* tetragonal PdNiGe (space group P4/nmm), +1.5% biaxial strain in the (110) plane, other dimensions held: hybrid DFT (HSE06) (remark: without LO-TO splitting) highest Γ-point phonon frequency 288 cm⁻¹
* Nb2Al (space group I4/mmm): MACE-MPA-0 (machine-learned potential) (remark: without LO-TO splitting) highest Γ-point phonon frequency 272 cm⁻¹
* MgAu2Sn (space group P4/mmm): hybrid DFT (HSE06) (remark: without LO-TO splitting) highest Γ-point phonon frequency 211 cm⁻¹
* BaAuInGe2 (space group I-4m2): DFT (PBEsol) (remark: without LO-TO splitting) highest Γ-point phonon frequency 207 cm⁻¹
* tetragonal Mo<sub>2</sub>RhNi (space group P4/mmm): DFT (PBEsol) (remark: without LO-TO splitting) highest Γ-point phonon frequency 218 cm⁻¹
* tetragonal HfO<sub>2</sub> (space group P4<sub>2</sub>/nmc), -1% uniaxial strain along [110]: DFT (PBEsol) (remark: without LO-TO splitting) highest Γ-point phonon frequency 671 cm⁻¹; vs experiment: unstrained HfO2 (P21/c): highest zone-centre phonon = 773 cm⁻¹ (Raman scattering)
* γ-TiCu (space group P4/nmm), +1.5% shear strain between [100] and [001]: PET-OMAD-S (machine-learned potential) (remark: without LO-TO splitting) highest Γ-point phonon frequency 304 cm⁻¹
* Au4H4SeS3 (space group Cm), -1.6% biaxial strain in the (100) plane: r2SCAN+D3(BJ) (remark: without LO-TO splitting) highest Γ-point phonon frequency 2522 cm⁻¹
* TiNiCuSi2 (space group I-4m2): SevenNet-0 (machine-learned potential) (remark: without LO-TO splitting) highest Γ-point phonon frequency 549 cm⁻¹
* tetragonal ordered InAs<sub>0.5</sub>P<sub>0.25</sub>Sb<sub>0.25</sub> (space group I-4), -1% biaxial strain in the (001) plane: PET-MAD-S 1.6 (machine-learned potential) (remark: without LO-TO splitting) highest Γ-point phonon frequency 295 cm⁻¹
* monoclinic Ti<sub>3</sub>Mo<sub>2</sub>WB<sub>6</sub> (space group C2): DFT (PBEsol) (remark: without LO-TO splitting) highest Γ-point phonon frequency 730 cm⁻¹
* orthorhombic Y<sub>2</sub>ScRh<sub>3</sub>Ni<sub>3</sub>In<sub>3</sub> (space group Imm2), -0.5% biaxial strain in the (010) plane: DFT (PBEsol) (remark: without LO-TO splitting) highest Γ-point phonon frequency 238 cm⁻¹
* Ir3In (space group Pm-3m): PET-MAD-S 1.6 (machine-learned potential) (remark: without LO-TO splitting) highest Γ-point phonon frequency 197 cm⁻¹
* trigonal Mn<sub>2</sub>OSe (space group P3m1), at 1 GPa: DFT (PBEsol) (remark: without LO-TO splitting) highest Γ-point phonon frequency 606 cm⁻¹
* orthorhombic CaLaIn<sub>4</sub> (space group Imm2): DFT (r2SCAN) (remark: without LO-TO splitting) highest Γ-point phonon frequency 159 cm⁻¹
* ZnGa2GeN4 (space group Pm): DFT (r2SCAN) (remark: without LO-TO splitting) highest Γ-point phonon frequency 784 cm⁻¹